- rock-salt lanthanum monotelluride in Fm-3m: DFT-r2SCAN V/N 34 Å³ per atom [measured: volume 33.32 Å³/atom (diffraction)]
- Cd₂AsCl in R3m, +2.4% biaxial strain in the (0001) plane: DFT-PBEsol computed energy band gap 0.0 eV